crystal & space group & system & theory & remark & computed band gap [eV] & observed \\
\hline
ScIn2GaO6 & R3 & - & DFT (PBE) & - & 2.28 & - \\
BST50 (BaSrTi$_2$O$_6$) & Fm$\bar{3}$m, cubic & - & LDA+U & - & 2.17 & Ba0.5Sr0.5TiO3 (alloy, Pm-3m): optical gap = 3.05 eV (film, spin-coated at 5500 rpm on Si(100), annealed 850 C, reflectance Tauc plot) \\
InGa2Al2N5 & R3m & -2.4% biaxial strain in the (11-20) plane, other dimensions held & rSCAN & - & 1.48 & - \\
GeBiSbSe$_4$ & - & atomically thin sheet & DFT (PBEsol) & - & 0.59 & - \\
SnMn$_6$Ge & P4/mmm, tetragonal & - & DFT-LDA & not the ground state & 0.00 & - \\
PbTiO3 & P4mm & - & MS2 & - & 1.79 & - \\
Ni$_3$Pt$_2$Co$_3$ & P4mm, tetragonal & - & WC & - & 0.00 & - \\
zinc silicate phase II & - & (001) in-plane biaxial strain of -3% & DFT (PBEsol) & - & 2.93 & unstrained Zn2SiO4 (willemite, R-3): band gap = 5.4 eV \\
InAlP2 & P-4m2 & +2% biaxial strain in the (001) plane & GW (G0W0 from PBE) & doubtful: the k-mesh, or the interpolation on it, may be too coarse & 1.94 & Al0.5In0.5P (alloy, F-43m): smallest direct gap = 2.61 eV (film, 6e+17 carriers per cm³, p-type cladding layer in laser structure, photoreflectance) \\
tantala (Ta$_2$O$_5$) & Cmmm, orthorhombic & (100) in-plane biaxial strain of +2% & optB88-vdW & - & 2.20 & unstrained Ta2O5 (phase not stated): band gap = 3.9 eV \\
Zn2SSe & R3m & +1.5% uniaxial strain along [1-100] & DFT (PBE) & - & 1.30 & - \\
Ti$_2$CGe & P6$_3$/mmc, hexagonal & using the Ti$_2$CSn cell parameters & DFT-LDA & - & 0.00 & unstrained Ti2CGe (P63/mmc): band gap = 0 eV (a metal, no gap) \\
ScLaB$_4$C$_4$ & P4/m, tetragonal & - & DFT (PBE) & - & 0.00 & - \\
aluminum arsenide (AlAs) & - & - & GW (G0W0 from PBEsol) & - & 2.02 & band gap = 2.2 eV (298 K) \\
Sn$_2$ZnCdO$_6$ & R3, rhombohedral & - & DFT-LDA & - & 0.96 & - \\
Sn$_5$SiGe$_6$ & P3m1, trigonal & (11$\bar{2}$0) in-plane biaxial strain of -2% & DFT (PBEsol) & - & 0.00 & - \\
Nb$_2$LiNaO$_6$ & R3, rhombohedral & - & DFT (PBEsol) & - & 3.21 & - \\
Hg$_2$Cd$_2$Se$_3$Te & Pm, monoclinic & strained +2.25% in shear between [100] and [001] & revPBE & - & 0.00 & - \\
Al3GaO6 & R3 & - & DFT (PBEsol) & - & 4.77 & Al3GaO6 (alloy, R-3c): band gap = 7.88 eV (film, XPS energy-loss onset) \\
TlSe-type thallium indium ditelluride & - & - & HSE06@PBE & - & 1.04 & band gap = 0.86 eV (indirect) \\
Zr3Si3N8 & P-6 & - & HSE06@PBE & - & 3.28 & - \\
H$_4$PF & P6$_3$mc, hexagonal & - & r2SCAN meta-GGA & - & 6.01 & - \\
Pb$_2$SrCaO$_6$ & P4/mmm, tetragonal & - & optB88-vdW & - & 0.00 & - \\
InAlO3 & C2/m & at 6 GPa & HSE06@PBE & - & 4.31 & - \\
GaIn$_2$P$_3$ & Cm, monoclinic & (001) in-plane biaxial strain of -1% & PBE0@PBE & - & 2.35 & - \\
strontium lanthanum gallate (SrLaGaO$_4$) & I4mm, tetragonal & (110) in-plane biaxial strain of -0.75% & HSE06@PBE & - & 5.23 & - \\
Zn$_4$SeO$_7$ & F$\bar{4}$3m, cubic & using the Zn$_4$TeO$_7$ cell parameters & DFT-LDA & - & 0.00 & - \\
In$_2$ScYN$_4$ & Fmmm, orthorhombic & +3% [010] uniaxial strain & vdW-DF & - & 0.82 & - \\
PZT 50/50 (Pb$_2$ZrTiO$_6$) & Pmm2, orthorhombic & (001) in-plane biaxial strain of +3% & HSE06 hybrid DFT & doubtful: the cells may differ in a second way, such as a distortion that only some of them made, so their differences needn't come from the stated change & 3.77 & - \\
SnSiO$_4$ & P$\bar{3}$m1, trigonal & - & DFT (PBEsol) & - & 1.82 & - \\
Mg$_2$BeS$_2$Se & P3m1, trigonal & - & PBE0@PBE & - & 4.17 & - \\
manganese disulfide (MnS$_2$) & Pnnm, orthorhombic & - & DFT-LDA & not the ground state & 0.00 & MnS2 (Pa-3): band gap = 2.0 eV (approximate value quoted from Zhou et al.) \\